Task: estimate the DFT (PBEsol) result for InGa3Al2P6 in P-4m2 (-2% biaxial strain in the (110) plane).
Answer: volume 20.6 Å³/atom

Q: What does GFN1-xTB (tight binding) give for W2MoS9 in Cmmm, #65?
A: The volume is 27.5 Å³/atom.

Q: What does DFT (PBE) give for WCrB8 in C2/m?
A: The volume is 8.0 Å³/atom.

Task: estimate the PET-MAD-S 1.6 (machine-learned potential) result for W2CoB2 in Immm (at 6 GPa).
Answer: volume 10.0 Å³/atom
When W2CoB2 (Immm) at ambient pressure is measured, the volume is 10.26 Å³/atom (diffraction).

Q: What does PET-OMat-S (machine-learned potential) give for L10 GaMn?
A: The volume is 13.5 Å³/atom.

Q: What does r2SCAN meta-GGA give for C54 TiSi2 in Fddd, #70?
A: The volume is 14.0 Å³/atom.
In experiments on it, the volume is 14.14 Å³/atom (diffraction).

Task: estimate the PBE+D3(BJ) result for VWS2Se2 in P3m1, #156 (+3% (0001) biaxial strain).
Answer: volume 19.1 Å³/atom

Task: estimate the PET-OMAD-S (machine-learned potential) result for Y5Ni2Bi in I4/mcm (-1.2% biaxial strain in the (001) plane).
Answer: volume 24.1 Å³/atom

Task: estimate the MACE-MPA-0 (machine-learned potential) result for Zr2HfGeO8 in P2/m, #10.
Answer: volume 10.9 Å³/atom

Task: estimate the DFT (PBE) result for Mn2SeSO8 in Amm2, #38 (+2% (001) biaxial strain).
Answer: volume 13.5 Å³/atom

Q: What does PET-OMat-S (machine-learned potential) give for triclinic V2NiO6 (under uniaxial strain of -1% in the [001] direction)?
A: The volume is 11.4 Å³/atom.
Experiment gives unstrained V2NiO6 (P-1) a volume of 10.88 Å³/atom (diffraction).

Task: estimate the LAK result for Cr2HfN3 in I4/mmm, #139.
Answer: volume 10.4 Å³/atom

Task: estimate the PBE+D3(BJ) result for LiBO2 in P3m1, #156.
Answer: volume 7.4 Å³/atom
When LiBO2 (P21/c) is measured, the volume is 9.26 Å³/atom (diffraction).

Q: What does DFT (PBE) give for TiZrBa2Se6 in Pmm2, #25?
A: The volume is 28.1 Å³/atom.

Task: estimate the revPBE+D3(BJ) result for ordered AgCl0.5Br0.5 in R-3m, #166.
Answer: volume 22.2 Å³/atom

Q: What does DFT-LDA give for WSnS4 in P-6m2?
A: The volume is 18.8 Å³/atom.

Q: What does PET-MAD-S 1.6 (machine-learned potential) give for Sn4CuAu3 in P2/m, #10 (under uniaxial strain of -3% in the [001] direction)?
A: The volume is 21.7 Å³/atom.

Task: estimate the DFT (PBE) result for Cu in Fm-3m (-1% biaxial strain in the (001) plane).
Answer: volume 12.0 Å³/atom
In the lab, unstrained Cu (Fm-3m) shows a volume of 11.49 Å³/atom (180 K, diffraction).

Q: What does DFT (PBEsol) give for In in P6/mmm, #191?
A: The volume is 26.3 Å³/atom.
As measured, In (I4/mmm) has a volume of 25.49 Å³/atom (diffraction).

Task: estimate the PET-OMat-S (machine-learned potential) result for Ni2V in I4/mmm, #139.
Answer: volume 11.6 Å³/atom
Experiment gives Ni2V (Immm) a volume of 11.57 Å³/atom (diffraction).

Q: What does DFT (PBE) give for MgZn3S4 in P3m1 (+3% biaxial strain in the (0001) plane)?
A: The volume is 21.9 Å³/atom.

Q: What does PET-OMat-S (machine-learned potential) give for W2Li2O7 in P-1, #2 (+2% (001) biaxial strain)?
A: The volume is 13.4 Å³/atom.
Experiment gives unstrained W2Li2O7 (P-1) a volume of 12.26 Å³/atom (diffraction).

Q: What does PET-OMat-S (machine-learned potential) give for W3MoO12 in P4mm (-0.8% biaxial strain in the (001) plane)?
A: The volume is 14.2 Å³/atom.

Task: estimate the rVV10 result for W2SeTe3 in P3m1.
Answer: volume 25.2 Å³/atom

Task: estimate the PBE+D3(BJ) result for Sn3S2Se4 in C2/m, #12.
Answer: volume 24.6 Å³/atom

Q: What does DFT (PBE) give for Al2PBr in R-3m, #166?
A: The volume is 20.7 Å³/atom.

Q: What does DFT (PBE) give for BaSrNi6 in P3m1?
A: The volume is 17.8 Å³/atom.

Task: estimate the DFT (PBEsol) result for Ni2Ge in P6_3/mmc, #194 (at 1.5 gigapascals).
Answer: volume 11.3 Å³/atom

Task: estimate the SevenNet-l3i5 (machine-learned potential) result for ordered Mg0.25Zn0.75O in P3m1, #156.
Answer: volume 12.4 Å³/atom

Task: estimate the r2SCAN+rVV10 result for RuPtNiSi6 in P3m1.
Answer: volume 14.6 Å³/atom

Task: estimate the SevenNet-l3i5 (machine-learned potential) result for Cu3InO2 in R-3m, #166.
Answer: volume 15.5 Å³/atom

Q: What does PET-OMat-S (machine-learned potential) give for Hf3N4 in I-43d?
A: The volume is 15.5 Å³/atom.